DFT results

When Sn2AlInSr3 in Imm2 is calculated with DFT-r2SCAN, the Drude plasma frequency is 2.35 eV, the √⟨v_F²⟩ is 5.02 ×10⁵ m/s, the ρ0 × λ is 46.4 ×10⁻¹⁶ Ω m², the ħω_p,min is 1.01 eV, the maximum plasma frequency is 2.87 eV and the product of bulk resistivity and mean free path (ρ0λ) along the optimal axis is 28.3 ×10⁻¹⁶ Ω m².
We ran DFT-r2SCAN on W14TaHf in Cmmm and found that its Drude plasma frequency is 5.97 eV, its √⟨v_F²⟩ is 7.90 ×10⁵ m/s, its ρ0 × λ is 12.0 ×10⁻¹⁶ Ω m², its ħω_p,min is 5.90 eV, its maximum plasma frequency is 6.05 eV and its product of bulk resistivity and mean free path (ρ0λ) along the optimal axis is 11.5 ×10⁻¹⁶ Ω m².
We ran DFT-r2SCAN on SrRuO3 in R-3c and found that its Drude plasma frequency is 2.95 eV, its √⟨v_F²⟩ is 4.27 ×10⁵ m/s, its ρ0 × λ is 25.0 ×10⁻¹⁶ Ω m², its ħω_p,min is 2.94 eV, its maximum plasma frequency is 2.97 eV and its product of bulk resistivity and mean free path (ρ0λ) along the optimal axis is 24.8 ×10⁻¹⁶ Ω m². In experiments on SrRuO3 (Pnma), the plasma energy is 3.41 eV (film, Drude-Lorentz fit to ellipsometry).
We ran DFT-r2SCAN on TbNiGe3 in Cmmm and found that its Drude plasma frequency is 4.13 eV, its √⟨v_F²⟩ is 6.95 ×10⁵ m/s, its ρ0 × λ is 21.4 ×10⁻¹⁶ Ω m², its ħω_p,min is 2.53 eV, its maximum plasma frequency is 4.83 eV and its product of bulk resistivity and mean free path (ρ0λ) along the optimal axis is 15.8 ×10⁻¹⁶ Ω m².
We ran DFT-r2SCAN on ZrSc3C2Te2 in P3m1 and found that its Drude plasma frequency is 2.97 eV, its √⟨v_F²⟩ is 3.66 ×10⁵ m/s, its ρ0 × λ is 21.6 ×10⁻¹⁶ Ω m², its ħω_p,min is 1.01 eV, its maximum plasma frequency is 3.57 eV and its product of bulk resistivity and mean free path (ρ0λ) along the optimal axis is 15.1 ×10⁻¹⁶ Ω m².
We ran DFT-r2SCAN on AlRu2Si in P4/mmm and found that its Drude plasma frequency is 6.57 eV, its √⟨v_F²⟩ is 7.11 ×10⁵ m/s, its ρ0 × λ is 9.47 ×10⁻¹⁶ Ω m², its ħω_p,min is 6.53 eV, its maximum plasma frequency is 6.59 eV and its product of bulk resistivity and mean free path (ρ0λ) along the optimal axis is 9.27 ×10⁻¹⁶ Ω m².
When HfNbMo6 in Amm2 is calculated with DFT-r2SCAN, the Drude plasma frequency is 6.79 eV, the √⟨v_F²⟩ is 7.40 ×10⁵ m/s, the ρ0 × λ is 8.41 ×10⁻¹⁶ Ω m², the ħω_p,min is 6.46 eV, the maximum plasma frequency is 7.24 eV and the product of bulk resistivity and mean free path (ρ0λ) along the optimal axis is 7.63 ×10⁻¹⁶ Ω m².
When Ga2Ru2La7 in Imm2 is calculated with DFT-r2SCAN, the Drude plasma frequency is 1.46 eV, the √⟨v_F²⟩ is 2.14 ×10⁵ m/s, the ρ0 × λ is 53.4 ×10⁻¹⁶ Ω m², the ħω_p,min is 1.04 eV, the maximum plasma frequency is 1.75 eV and the product of bulk resistivity and mean free path (ρ0λ) along the optimal axis is 40.1 ×10⁻¹⁶ Ω m².
We ran DFT-r2SCAN on CaAgTl in P-6m2 and found that its Drude plasma frequency is 5.15 eV, its √⟨v_F²⟩ is 7.59 ×10⁵ m/s, its ρ0 × λ is 15.3 ×10⁻¹⁶ Ω m², its ħω_p,min is 4.72 eV, its maximum plasma frequency is 5.91 eV and its product of bulk resistivity and mean free path (ρ0λ) along the optimal axis is 13.6 ×10⁻¹⁶ Ω m².
When NiTeSe3 in C2/m is calculated with DFT-r2SCAN, the Drude plasma frequency is 2.48 eV, the √⟨v_F²⟩ is 3.64 ×10⁵ m/s, the ρ0 × λ is 31.0 ×10⁻¹⁶ Ω m², the ħω_p,min is 2.16 eV, the maximum plasma frequency is 2.99 eV and the product of bulk resistivity and mean free path (ρ0λ) along the optimal axis is 22.9 ×10⁻¹⁶ Ω m².
We ran DFT-r2SCAN on CdPd2Sc in Fm-3m and found that its Drude plasma frequency is 6.61 eV, its √⟨v_F²⟩ is 7.05 ×10⁵ m/s and its ρ0 × λ is 8.33 ×10⁻¹⁶ Ω m².
When Ni20Nb3B6 in Fm-3m is calculated with DFT-r2SCAN, the Drude plasma frequency is 2.44 eV, the √⟨v_F²⟩ is 1.77 ×10⁵ m/s and the ρ0 × λ is 16.0 ×10⁻¹⁶ Ω m².